Calculated properties

compound, symmetry, case, functional, remark, calculated band gap Eg [eV], observed
B-type yttria, -, under biaxial strain of +1.5% in the (010) plane, GW (G₀W₀@HSE06), -, 6.1, "unstrained Y2O3 (cubic, Ia-3): band gap 5.6 eV"
B4SbAs3, "P-43m, no. 215", -, DFT (LDA), -, 0.9, -
B1 tantalum carbide, -, under biaxial strain of -3.6% in the (111) plane, DFT-PBEsol, -, 0.0, -
CrCo4Ga3, P4/mmm, -, LDA (VWN), -, 0.0, -
Re2AlGaSi2, I-4m2, -, DFT-PBEsol, -, 0.3, -
MgAg2ZrSe4, I-4, "+3.6% biaxial strain in the (001) plane, other dimensions held", DFT-r2SCAN, -, 2.0, -
TaTiPtAl3, "P-6m2, no. 187", -, DFT-PBEsol, -, 0.0, -
copper metasilicate, "Pmma, no. 51", "(001) plane strained biaxially by -2.4%, remaining dimensions unchanged", HSE06+D3(BJ), not the ground state, 3.7, "unstrained CuSiO3 (dehydrated dioptase, R-3): band gap 3.52 eV (powder, 300 K, UV-VIS reflectance)"